Calculated properties

formula & space group & lab value & functional & bulk modulus B [GPa] \\
\hline
Be$_{4}$CdSSe$_{4}$ & Imm2 & - & PET-OMat-S (machine-learned potential) & 69 \\
InAgPCl & P3m1 & - & PET-OMAD-S+D3(BJ) (machine-learned potential) & 54 \\
Ni$_{5}$PdFeMn & P4/mmm & - & MACE-MPA-0 (machine-learned potential) & 181 \\
CoPtGeSi & Pm & - & PET-OMat-S (machine-learned potential) & 163 \\
Al$_{5}$PtCo & Cm & - & EAM (force field) & 107 \\
PtZrGe & F$\bar{4}$3m & - & PBE & 145 \\
B1 zinc telluride & - & ZnTe (F-43m): bulk modulus 51 GPa & LDA & 69 \\
L12 Pb$_{3}$La & - & - & PBE & 47 \\